DFT results

## SnGe2O6 (No. 5)
HSE06@PBE results
computed electronic band gap: 4.4 eV

## ordered Al0.5Ga0.5P0.75As0.25 (No. 38)
r2SCAN meta-GGA results
computed electronic band gap: 1.7 eV

## ordered Na0.5Li0.5C (No. 44)
r2SCAN meta-GGA results
computed electronic band gap: 3.8 eV

## HgSe, slab model of the (110) surface, about 9 Å thick, with S for the outermost Se
DFT-LDA results
computed electronic band gap: 0.6 eV

## B3 ZnO(110), 6.5 Å film
PBE0@PBE results
computed electronic band gap: 3.7 eV
observed: bulk ZnO (zinc blende, F-43m): band gap 3.27 eV

## W4SnMo3S16 (No. 187)
HSE06 hybrid DFT results
computed electronic band gap: 0.0 eV

## Na3In2CoO6(010) (No. 12), 14.1 Å film
DFT-LDA results
computed electronic band gap: 0.5 eV

## HfSiC2 (No. 160)
r2SCAN meta-GGA results
computed electronic band gap: 1.6 eV

## IrPtGeSi(100) (No. 31), 5.4 Å film
r2SCAN meta-GGA results
computed electronic band gap: 0.0 eV

## NaPd2O3 (No. 166)
GGA-PBEsol results
remark: doubtful: the gap is so narrow that the bands may be crossed or inverted
computed electronic band gap: 0.1 eV

## BiSbTe3 (No. 160), two-dimensional crystal, 2 layers
PBE+D3(BJ) results
computed electronic band gap: 0.4 eV

## ordered Zn0.5Cd0.5Si0.5Ge0.5O3 (No. 146)
HSE06@PBE results
computed electronic band gap: 3.9 eV

## ZrSnSiGeO8 (No. 47)
GGA-PBE results
computed electronic band gap: 1.1 eV

## WSSe (No. 156), two-dimensional crystal, 4 layers
HSE03 results
remark: doubtful: the gap is so narrow that the bands may be crossed or inverted
computed electronic band gap: 0.1 eV
observed: WSSe (P3m1): optical gap 1.89 eV (film, 1 layer, 4 K, reflectance contrast and photoluminescence)

## zinc-blende SnC (F-43m), (110) surface, 7.1 Å film, hydrogen-capped
GLLB-SC results
computed electronic band gap: 3.2 eV

## MgCdS2 (P3m1), (11-20) surface, 8.1 Å film
HSE06@PBE results
computed electronic band gap: 3.6 eV

## Ba3SrTa2O9 (No. 164)
HSE06@PBE results
computed electronic band gap: 5.2 eV

## HfNiSi (F-43m)
GGA-PBE results
computed electronic band gap: 0.7 eV

## Mg4AlSb(11-20) (No. 166), 9.4 Å film
PBEsol+D3(BJ) results
computed electronic band gap: 0.0 eV

## PtPBr (No. 156), two-dimensional crystal, 2 layers
DFT-LDA results
computed electronic band gap: 0.7 eV

## tetragonal WSi2 (I4/mmm), (001) surface, 7.8 Å film
GGA-PBE results
computed electronic band gap: 0.0 eV
observed: WSi2 (hexagonal, P6222): band gap 0.4 eV (film, resistivity vs temperature)

## AuGa2 (Fm-3m), (111) surface, 14.3 Å film
GGA-PBE results
computed electronic band gap: 0.0 eV
observed: bulk AuGa2 (CaF2 type, Fm-3m): band gap 0 eV (a metal, no gap)

## corundum-type Rh2O3(0001), 9.3 Å film
r2SCAN meta-GGA results
computed electronic band gap: 0.7 eV
observed: bulk Rh2O3 (I, R-3c): band gap 1.4 eV

## rhombohedral LaOF(0001) (No. 166), 13.4 Å film
HSE06@PBE results
computed electronic band gap: 5.9 eV